Computed values

Measurements on unstrained BaS (Fm-3m) find a volume of 32.58 Å³/atom (diffraction). With DFT (r2SCAN), we obtain for rock-salt barium monosulfide (-1% equibiaxial strain in (001)) an average volume per atom of 32.6 Å3/atom.